First-principles data

Crystal  Space group  Functional  Remark  Bulk-to-shear modulus ratio  Longitudinal acoustic velocity [km s⁻¹]  Transverse elastic wave velocity vt [km s⁻¹]  Debye sound velocity vD [km s⁻¹]  Debye characteristic temperature [K]  Theoretical minimum κL [W/(m K)]  lab value
GeP4Sr3  No. 62  r2SCAN+rVV10  -  1.60  4.77  2.79  3.09  315  0.68  -
La6RhZn  No. 139  r²SCAN  metallic, and in good metals electrons carry most of the heat  2.42  2.97  1.53  1.71  162  0.34  -
Zr2Cu2Sn  Cmmm  r²SCAN  metallic, and in good metals electrons carry most of the heat  2.32  4.94  2.58  2.89  329  0.82  -
Sc4Pd2AgAu  R-3m  r²SCAN  metallic, and in good metals electrons carry most of the heat  3.44  4.47  2.05  2.31  259  0.68  -
Bi3Eu5  No. 193  r2SCAN+rVV10  metallic, and in good metals electrons carry most of the heat  1.45  2.85  1.71  1.89  173  0.33  -
K3Au5Tl  Imma  r²SCAN  metallic, and in good metals electrons carry most of the heat  2.56  2.67  1.36  1.52  152  0.34  -
CrCu3Pt4  No. 139  r²SCAN  metallic, and in good metals electrons carry most of the heat  2.82  4.47  2.19  2.46  306  0.86  -
Ca2Rh2Sb  C2/c  r²SCAN  metallic, and in good metals electrons carry most of the heat  2.36  4.48  2.33  2.61  278  0.65  -
AgAl6Ca2  No. 12  r²SCAN  metallic, and in good metals electrons carry most of the heat  1.73  6.00  3.43  3.81  416  0.96  -
epsilon-iron(III) oxide  -  r2SCAN+U  -  2.83  7.41  3.64  4.08  552  1.7  Fe2O3 (hematite, R-3c): longitudinal speed of sound 7.901 km/s (polycrystal, 298 K, ultrasonic interferometry), transverse speed of sound 4.32 km/s (mean value for mineral), Debye temperature 641 K (polycrystal, 298 K, from elastic constants)
GdGeTi  No. 129  r²SCAN  metallic, and in good metals electrons carry most of the heat  1.49  4.79  2.85  3.15  338  0.76  -
Y4PtZn  F-43m  r²SCAN  metallic, and in good metals electrons carry most of the heat  2.26  3.87  2.04  2.28  230  0.51  -
As2SrZn  No. 139  r²SCAN  metallic, and in good metals electrons carry most of the heat  1.48  4.36  2.60  2.88  302  0.66  -
Ga5Mg6Sn  No. 65  r²SCAN  metallic, and in good metals electrons carry most of the heat  2.39  4.32  2.24  2.50  278  0.68  -
diphosphorus triselenide  No. 14  r2SCAN+rVV10  -  1.55  3.02  1.78  1.97  200  0.43  -
zirconium disilicide  No. 70  r²SCAN  metallic, and in good metals electrons carry most of the heat  1.31  7.39  4.54  5.01  585  1.4  ZrSi2 (Cmcm): Debye temperature 678 K
GePt2Sc  No. 63  r²SCAN  metallic, and in good metals electrons carry most of the heat  2.74  4.48  2.22  2.49  290  0.76  -
RuSb  No. 62  r²SCAN  metallic, and in good metals electrons carry most of the heat  2.65  4.88  2.45  2.74  309  0.78  Debye temperature 212 K (calorimetric)
Nb6PdRh  No. 200  r²SCAN  metallic, and in good metals electrons carry most of the heat  2.43  5.84  3.01  3.37  389  0.99  -
Ag2SSe3SiSr  No. 1  r2SCAN+rVV10  -  2.72  3.68  1.83  2.05  212  0.49  -
HfZr5C4  C2/m  r²SCAN  metallic, and in good metals electrons carry most of the heat  1.57  6.46  3.79  4.20  501  1.3  -
SrTm2O4  Pnma  r²SCAN  -  1.75  5.36  3.05  3.39  419  1.1  -
P2Se6Ti  No. 146  r2SCAN+rVV10  -  1.44  3.02  1.81  2.00  202  0.42  -
Ba2Cl7Sc  No. 4  r2SCAN+rVV10  -  2.73  3.51  1.74  1.95  193  0.43  -